First-principles data

Sc4CGa2 in I4/mmm by SevenNet-0 (machine-learned potential) → isotropic shear modulus μ (Hill approximation) 17.33 GPa, Young's modulus (Voigt–Reuss–Hill average) 47.88 GPa, C11 147.4 GPa, C12 28.08 GPa, C13 37.63 GPa, C33 106.6 GPa
CuRu4Ni3 in P2/m by MACE-MPA-0 (machine-learned potential) → isotropic shear modulus μ (Hill approximation) 110.7 GPa, Young's modulus (Voigt–Reuss–Hill average) 286.0 GPa, Hill-averaged Poisson ratio 0.292, longitudinal wave velocity of the polycrystalline aggregate 5.990 km s⁻¹, vt (polycrystal) 3.248 km s⁻¹, Debye temperature derived from elastic moduli 462.0 K
In5P3As2 in C2 by PET-OMat-S (machine-learned potential) → isotropic shear modulus μ (Hill approximation) 29.61 GPa, Young's modulus (Voigt–Reuss–Hill average) 74.99 GPa, Hill-averaged Poisson ratio 0.266, Vickers hardness predicted by an empirical model 4.471 GPa, longitudinal wave velocity of the polycrystalline aggregate 4.355 km s⁻¹, vt (polycrystal) 2.458 km s⁻¹
HfV5 in P2/m, on the lattice of TiV5 by MACE-MPA-0 (machine-learned potential) → isotropic shear modulus μ (Hill approximation) 23.06 GPa, Young's modulus (Voigt–Reuss–Hill average) 66.01 GPa, Hill-averaged Poisson ratio 0.431, longitudinal wave velocity of the polycrystalline aggregate 4.691 km s⁻¹, vt (polycrystal) 1.633 km s⁻¹, Debye temperature derived from elastic moduli 230.1 K
Nb₈Ni₃Pt in C2/m by MACE-MPA-0 (machine-learned potential) → isotropic shear modulus μ (Hill approximation) 40.39 GPa, Young's modulus (Voigt–Reuss–Hill average) 113.2 GPa, Hill-averaged Poisson ratio 0.402, longitudinal wave velocity of the polycrystalline aggregate 5.062 km s⁻¹, vt (polycrystal) 2.054 km s⁻¹, Debye temperature derived from elastic moduli 274.1 K
WNi₃ in P6₃/mmc by PET-OMat-S (machine-learned potential) → isotropic shear modulus μ (Hill approximation) 89.09 GPa, Young's modulus (Voigt–Reuss–Hill average) 238.1 GPa, C11 388.0 GPa, C12 210.2 GPa, C13 148.2 GPa, C33 396.5 GPa
BiInOS₂ in P4/nmm by MACE-MPA-0+D3(BJ) (machine-learned potential) → isotropic shear modulus μ (Hill approximation) 17.10 GPa, Young's modulus (Voigt–Reuss–Hill average) 47.53 GPa, C11 117.6 GPa, C12 57.79 GPa, C13 44.36 GPa, C33 121.1 GPa
Ga₂B₄AsSb₅ in Pmm2 by MACE-MPA-0 (machine-learned potential) → isotropic shear modulus μ (Hill approximation) 37.43 GPa, Young's modulus (Voigt–Reuss–Hill average) 98.44 GPa, Hill-averaged Poisson ratio 0.315, Vickers hardness predicted by an empirical model 5.652 GPa, longitudinal wave velocity of the polycrystalline aggregate 4.888 km s⁻¹, vt (polycrystal) 2.540 km s⁻¹
KSc₂NbO₆ in R3 by MACE-MPA-0 (machine-learned potential) → isotropic shear modulus μ (Hill approximation) 53.43 GPa, Young's modulus (Voigt–Reuss–Hill average) 137.9 GPa, C11 212.5 GPa, C12 92.60 GPa, C13 53.06 GPa, C33 178.6 GPa
Pb₄HgS₅ in I4/mmm by PET-MAD-S 1.6 (machine-learned potential) → isotropic shear modulus μ (Hill approximation) 17.97 GPa, Young's modulus (Voigt–Reuss–Hill average) 46.41 GPa, C11 64.16 GPa, C12 33.58 GPa, C13 12.11 GPa, C33 89.85 GPa
SrRh₆Sn₃P in P-6m2 by PET-OMAD-S (machine-learned potential) → isotropic shear modulus μ (Hill approximation) 64.16 GPa, Young's modulus (Voigt–Reuss–Hill average) 168.9 GPa, C11 229.2 GPa, C12 115.1 GPa, C13 119.3 GPa, C33 211.4 GPa
MgTiF₆ in R-3 by PBEsol (remark: doubtful: the cell may not be fully relaxed) → isotropic shear modulus μ (Hill approximation) 29.40 GPa, Young's modulus (Voigt–Reuss–Hill average) 58.45 GPa, C11 55.28 GPa, C12 -20.53 GPa, C13 12.68 GPa, C33 72.95 GPa
hexagonal-diamond Ge by GFN1-xTB (tight binding) → isotropic shear modulus μ (Hill approximation) 31.54 GPa, Young's modulus (Voigt–Reuss–Hill average) 82.27 GPa, C11 115.8 GPa, C12 54.62 GPa, C13 40.22 GPa, C33 128.1 GPa; vs experimental value: Ge (Fd-3m): shear modulus 55.3 GPa, Young's modulus 129 GPa
Cs₂SrZn₂S₄ in C2/m by r2SCAN → isotropic shear modulus μ (Hill approximation) 17.62 GPa, Young's modulus (Voigt–Reuss–Hill average) 43.83 GPa, Hill-averaged Poisson ratio 0.244, longitudinal wave velocity of the polycrystalline aggregate 3.601 km s⁻¹, vt (polycrystal) 2.096 km s⁻¹
CuAg7 in Fm-3m by EAM (force field) → isotropic shear modulus μ (Hill approximation) 30.20 GPa, Young's modulus (Voigt–Reuss–Hill average) 82.73 GPa, C11 126.8 GPa, C12 95.17 GPa, C44 46.54 GPa, Hill-averaged Poisson ratio 0.370
TiAg₅ in P4/mmm by EAM (force field) → isotropic shear modulus μ (Hill approximation) 30.01 GPa, Young's modulus (Voigt–Reuss–Hill average) 82.13 GPa, C11 163.2 GPa, C12 61.79 GPa, C13 91.85 GPa, C33 120.4 GPa